Calculated properties

With GFN1-xTB (tight binding), we obtain for B3N2P (space group I-4m2) (-0.75% biaxial strain in the (110) plane) a computed smallest direct gap of 4.014 eV.
Calculations on LiScPtSn (space group F-43m, cubic) (+3% biaxial strain in (001), no Poisson relaxation) with DFT-HSE06 yield a computed smallest direct gap of 1.576 eV.
Calculations on Na2Hf2O5 (space group C2/m, monoclinic) (ε_[100] = +1.5%, uniaxial) with optB88-vdW yield a computed smallest direct gap of 3.539 eV.
With DFT-HSE06, we obtain for Zr3GeO8 (space group Pmmm) a computed smallest direct gap of 3.098 eV, a hole mass (harmonic mean over directions) of 1.956 m_e, a shear modulus (Hill average) of 101.7 GPa, a Young's modulus (Hill average) of 264.4 GPa, a Poisson's ratio (Hill average) of 0.300 and a longitudinal speed of sound in a polycrystal of 8.050 km/s.
With LC-ωPBE, we obtain for In4AlN5 (space group I-4m2, tetragonal) a computed smallest direct gap of 6.074 eV.
With DFT-HSE06, we obtain for Mg4ZnO5 (space group R-3m, rhombohedral) (3 GPa) a computed smallest direct gap of 5.450 eV.
Calculations on MgBe2P2 (space group P-3m1, trigonal) with B1WC yield a computed smallest direct gap of 3.652 eV.
With rVV10, we obtain for PbZnS2 (space group Pmn21) (at 4 GPa) a computed smallest direct gap of 1.262 eV.
Calculations on In2GaAlP4 (space group I-4, tetragonal) with DFT (LDA) (remark: doubtful: the result may owe much to the strain of another method's geometry) yield a computed smallest direct gap of 1.257 eV.
Calculations on RbK2NaBr4 (space group P2/m, monoclinic) (+3% biaxial strain in (001), no Poisson relaxation) with DFT-HSE06 yield a computed smallest direct gap of 5.141 eV.
With DFT (LDA), we obtain for Zn2OS (space group I-42d, tetragonal) (-3.6% biaxial strain in (100), no Poisson relaxation) a computed smallest direct gap of 1.308 eV.
Calculations on SiSn (space group P-6m2, hexagonal) with TM yield a computed smallest direct gap of 0.276 eV.
With TASK, we obtain for InAl2P3 (space group I-4m2, tetragonal) (ε_[001] = +2%, uniaxial) a computed smallest direct gap of 2.690 eV.
Calculations on HgIn2PbBr4 (space group C2/m) with DFT-HSE06 yield a computed smallest direct gap of 2.623 eV and a hole mass (harmonic mean over directions) of 0.679 m_e.
Calculations on IF3 (space group Cmc2_1, orthorhombic) (1 GPa) with rVV10 yield a computed smallest direct gap of 1.183 eV.
With DD-RSH-CAM, we obtain for BI3 (space group P6_3/m, hexagonal) (8 GPa) a computed smallest direct gap of 3.000 eV.
With RS-DDH, we obtain for beta-InSe (space group P6_3/mmc, hexagonal) (uniaxial ε_[11-20] = +1%, ε⊥ = 0) a computed smallest direct gap of 1.193 eV. In experiments on unstrained InSe (P63/mmc), the band gap is 1.27 eV (300 K, optical absorption).
With DFT-r2SCAN, we obtain for Zn2Y2Cu2As3P (space group Cm) (-1% biaxial strain in the (001) plane) (remark: doubtful: the gap is so narrow that the bands may be crossed or inverted) a computed smallest direct gap of 0.016 eV.
Calculations on Zn6S5Te (space group P3m1, trigonal) with DFT-HSE06 yield a computed smallest direct gap of 1.186 eV.
Calculations on BeZn4SSe4 (space group R3m, rhombohedral) with DFT-HSE06 yield a computed smallest direct gap of 2.727 eV.
With evGW0@r²SCAN, we obtain for Sn3SeS5 (space group P3m1, trigonal) (+1.5% biaxial strain in (0001), no Poisson relaxation) a computed smallest direct gap of 2.279 eV.
Calculations on NbFeSb (space group F-43m, cubic) (-3% biaxial strain in (001), no Poisson relaxation) with PBEsol+SOC yield a computed smallest direct gap of 1.234 eV.
Calculations on YScGe2O7 (space group C2, monoclinic) with r²SCANh yield a computed smallest direct gap of 5.710 eV.
Calculations on 4H-SnS2 (space group P6_3mc, hexagonal) (4 GPa) with DD-RSH-CAM yield a computed smallest direct gap of 2.392 eV. In experiments on SnS2 (P-3m1) at ambient pressure, the smallest direct gap is 2.88 eV (optical measurement).
With GFN1-xTB (tight binding), we obtain for h-BN (ε_[1-100] = +1.2%, uniaxial) a computed smallest direct gap of 3.998 eV. When BN (hexagonal (h-BN), P63/mmc) is measured, the smallest direct gap is 6.4 eV (film, 300 K, photocurrent spectroscopy).
With PBEsol+SOC, we obtain for Na3TaSe2Po2 (space group Fmm2, orthorhombic) a computed smallest direct gap of 0.457 eV.
Calculations on NaHClBr (space group Cm, monoclinic) (biaxially strained by +1.5% in the (100) plane) with r²SCAN+D3(BJ) yield a computed smallest direct gap of 5.504 eV.
Calculations on Sr2Ca2SbBiO (space group I4mm, tetragonal) (ε_[001] = +1%, uniaxial) with BLYP yield a computed smallest direct gap of 1.073 eV.
With GW (G₀W₀@HSE06), we obtain for AuNCO (space group Cmcm) a computed smallest direct gap of 2.715 eV.
Calculations on tetragonal zircon BiVO4 (uniaxial ε_[001] = +4.5%, ε⊥ = 0) with DFT-HSE06 yield a computed smallest direct gap of 3.844 eV.
Calculations on Hg2Mg4SeTe5 (space group P3m1) with WC yield a computed smallest direct gap of 0.217 eV.
Calculations on Mg5S3Se2 (space group Cm, monoclinic) (biaxially strained by -2.4% in the (001) plane) with DFT-HSE06 yield a computed smallest direct gap of 3.871 eV.